{"compound": "C₃PbSi₂", "space_group": "Imm2", "system": "(100) slab, slab thickness = 9.8 Å", "method": "GLLB-SC", "calculated band gap [eV]": 1.14}
{"compound": "CdGePAs", "space_group": "R3m", "system": "(11-20) surface, 6.1 Å film", "method": "PBEsol", "calculated band gap [eV]": 0.00}
{"compound": "OP₂Si₂", "space_group": "Cmc2₁", "system": "(010) slab, slab thickness = 9.5 Å", "method": "PBE0@PBE", "calculated band gap [eV]": 2.51}
{"compound": "F₂Zn", "system": "film with its surfaces parallel to the (001) planes, thickness of about 8 Å, with substitution of the outermost Zn by Cd", "method": "HSE06@PBE", "calculated band gap [eV]": 5.28}
{"compound": "AlSiY", "space_group": "Cmcm", "system": "(110) slab, slab thickness = 11.2 Å", "method": "LDA", "calculated band gap [eV]": 0.00}
{"compound": "monoclinic InSe", "space_group": "C2/m", "system": "sheet, 4 layers", "method": "PBE+D3(BJ)", "calculated band gap [eV]": 1.23, "measured": "InSe (gamma, layered, R3m): optical gap = 1.9 eV (few layers, 2 layers, photoluminescence)"}
{"compound": "ClLi", "space_group": "I4/mmm", "method": "GW (G0W0@PBEsol)", "calculated band gap [eV]": 8.50, "measured": "ClLi (Fm-3m): band gap = 9.5 eV (approximate, exciton absorption not clearly separated, optical absorption)"}
{"compound": "TiCrP", "space_group": "P-62m", "system": "(10-10) surface, 22.2 Å film", "method": "r2SCAN", "remark": "doubtful", "calculated band gap [eV]": 0.00}
{"compound": "GeSi", "space_group": "P3̄m1", "method": "HSEsol", "calculated band gap [eV]": 0.61, "measured": "Si0.5Ge0.5 (alloy, amorphous): optical gap = 1.45 eV (film, hydrogenated a-Si,Ge:H, about 50 at.% Ge, glow discharge, Tauc plot)"}
{"compound": "hawleyite (CdS)", "system": "(110) slab, slab thickness = 10.5 Å", "method": "rSCAN", "calculated band gap [eV]": 1.91, "measured": "bulk CdS (sphalerite, F-43m): band gap = 2.42 eV (298 K)"}
{"compound": "CsRb", "space_group": "Pm3̄m", "system": "(110) slab, slab thickness = 20.3 Å", "method": "PBEsol", "calculated band gap [eV]": 0.00}
{"compound": "wolframite-type O₄ScTa", "system": "(001) slab, slab thickness = 7.7 Å", "method": "PBE", "calculated band gap [eV]": 2.98}
{"compound": "Fe₂Ni₃Ru", "space_group": "P4/mmm", "method": "PBE", "calculated band gap [eV]": 0.00}
{"compound": "Al₃GaSb₄", "space_group": "R3m", "system": "(112̄0) slab, slab thickness = 4.4 Å", "method": "LDA", "calculated band gap [eV]": 1.40}
{"compound": "GaAlS3", "space_group": "C2/m", "system": "(100) surface, 15.1 Å film", "method": "PBE", "calculated band gap [eV]": 1.59}
{"compound": "rock-salt CTi", "system": "(001) slab, slab thickness = 10.7 Å", "method": "vdW-DF-C09", "calculated band gap [eV]": 0.00}
{"compound": "AlGa₄Sb₅", "space_group": "R3m", "method": "PBE0", "calculated band gap [eV]": 1.48, "measured": "Al0.2Ga0.8Sb (alloy, F-43m): band gap = 0.94 eV (300 K, cast ingot, p-type 8.6e17 to 2.8e18 cm-3, optical)"}
{"compound": "rock-salt AgBr", "space_group": "Fm-3m", "method": "AM05", "calculated band gap [eV]": 0.54, "measured": "band gap = 2.5 eV (powder, UV-vis diffuse reflectance)"}
{"compound": "B2 AlFe", "system": "(110) slab, slab thickness = 4.0 Å", "method": "PW91", "calculated band gap [eV]": 0.00, "measured": "bulk AlFe (Pm-3m): band gap = 0 eV (metallic, no gap)"}
{"compound": "rock-salt LuSe", "space_group": "Fm-3m", "system": "(110) surface, 3.9 Å film", "method": "PBEsol", "calculated band gap [eV]": 0.00}
{"compound": "AlN", "space_group": "F-43m", "system": "(110) surface, 7.7 Å film", "method": "HSE06", "calculated band gap [eV]": 3.55, "measured": "bulk AlN (zinc blende, F-43m): band gap = 5.34 eV (indirect)"}
{"compound": "AlAs₂Ga", "space_group": "C2", "method": "PBE0@PBE", "calculated band gap [eV]": 2.25}
{"compound": "Ga₂In₂SSe₃", "space_group": "Cm", "method": "PBE+rVV10L", "calculated band gap [eV]": 0.61}
{"compound": "MnFeCo2", "space_group": "P4/mmm", "method": "PBEsol", "calculated band gap [eV]": 0.00}
{"compound": "B1 PbTe", "method": "HSE06", "calculated band gap [eV]": 1.20, "measured": "band gap = 0.31 eV (rock salt, 300 K)"}
{"compound": "B4 OZn", "system": "(101̄0) slab, slab thickness = 8.4 Å", "method": "PBEsol", "calculated band gap [eV]": 1.00, "measured": "bulk OZn (P63mc): band gap = 3.2 eV (300 K)"}
{"compound": "GeSb₂SeTe₃", "space_group": "R3m", "method": "HSE03", "remark": "doubtful: the step to a band edge, which was taken from another method's bands, may not hold here", "calculated band gap [eV]": 0.19}
{"compound": "Ru₂TaTi", "space_group": "Fm3̄m", "system": "(110) slab, slab thickness = 8.8 Å", "method": "PBEsol", "calculated band gap [eV]": 0.00}
{"compound": "AuCuSb2", "system": "(10-10) film, about 11 Å thick, with Ag for the outermost Sb", "method": "LDA", "calculated band gap [eV]": 0.00}
{"compound": "TiPtSi", "space_group": "F-43m", "system": "(110) surface, 4.2 Å film", "method": "rev-vdW-DF2", "calculated band gap [eV]": 0.00}
{"compound": "FHNa₂", "space_group": "P4/mmm", "method": "GW (G0W0@PBE)", "calculated band gap [eV]": 6.82}
{"compound": "Mo₅Ta", "space_group": "Cmmm", "system": "(010) slab, slab thickness = 13.5 Å", "method": "PBE", "calculated band gap [eV]": 0.00}